Simulation summary

When 3R-copper indium oxide is calculated with PBEsol+D3(BJ), the atomic volume is 13.3 Å³/atom. In experiments on it, the volume is 13.60 Å³/atom (diffraction).

We ran DFT-PBEsol on hexagonal Mg2WB6 [#191] (-1% biaxial strain in the (0001) plane) and found that its atomic volume is 9.0 Å³/atom.

We ran rev-vdW-DF2 on In3GaSe2S2 [R3m] (+2.4% biaxial strain in the (0001) plane) and found that its E_strain is 7.307 meV per atom and its direction-averaged in-plane stress σ_ip (positive for tension) is 1.797 GPa.

When hexagonal ScInO3 [#194] is calculated with HSE03, the computed energy band gap is 3.69 eV.

When monoclinic Bi7As3 [#8] (-1% biaxial strain in the (010) plane) is calculated with DFT (LDA), the atomic volume is 29.4 Å³/atom.

We ran SevenNet-l3i5 (machine-learned potential) on rhombohedral ordered InAs0.5Sb0.5 [#160] and found that its atomic volume is 33.1 Å³/atom.

When trigonal Mg2HgZn3S6 [#156] is calculated with MACE-MPA-0+D3(BJ) (machine-learned potential), the elastic modulus C44 is 18.05 GPa, the Hill-averaged Poisson ratio is 0.351, the isotropic aggregate V_P is 4.824 km s⁻¹, the aggregate shear-wave velocity V_S is 2.312 km s⁻¹ and the Debye temperature Θ_D from the average sound velocity is 278.4 K.

When Mg2Sb [Fm-3m] is calculated with PET-OMAD-S (machine-learned potential), the heat of formation is -0.20 eV per atom.

We ran DFT-r2SCAN on tetragonal YScPb [#139] (-2.25% biaxial strain in the (001) plane, other dimensions held) and found that its density of states within about 0.2 eV of the Fermi energy is 1.170 states/eV per atom, its E_strain is 13.97 meV per atom and its direction-averaged in-plane stress σ_ip (positive for tension) is -3.851 GPa.

We ran SevenNet-l3i5 (machine-learned potential) on orthorhombic diruthenium phosphide (Ru2P) [#62] (+1% biaxial strain in the (001) plane) and found that its atomic volume is 13.5 Å³/atom. Experiment gives unstrained Ru2P (Pnma) a volume of 13.09 Å³/atom (diffraction).

When rhombohedral ordered Sn0.25Si0.25Ge0.5 [#160] (+1.2% uniaxial strain along [0001]) is calculated with PET-MAD-S 1.6 (machine-learned potential), the atomic volume is 25.2 Å³/atom.

We ran GW (G0W0 from PBEsol) on SiGe [Cm] (+1.6% biaxial strain in the (010) plane) and found that its computed lowest direct bandgap is 1.541 eV.

When tetragonal Ba3ZrTi2O9 [#123] is calculated with DFT-PBEsol, the atomic volume is 13.3 Å³/atom.

When rhombohedral ordered AlP0.5Sb0.5 [#160] (on the lattice of Al2AsSb) is calculated with DFT-PBE, the mean distance to the closest neighbouring atom is 2.513 Å and the mean distance d_avg of the 4 nearest atoms from the P site is 2.515 Å.

When orthorhombic TaNbO5 [#25] (+1.8% shear strain between [010] and [100]) is calculated with DFT-PBEsol, the mean distance to the closest neighbouring atom is 1.885 Å, the shortest bond length from Ta to its first coordination sphere is 1.867 Å and the d_max from Ta to its first coordination shell is 2.188 Å.

We ran TPSS on tetragonal Ni2Cu [#139] (+2% biaxial strain in the (001) plane) and found that its total magnetic moment per atom is 0.32 Bohr magnetons per atom.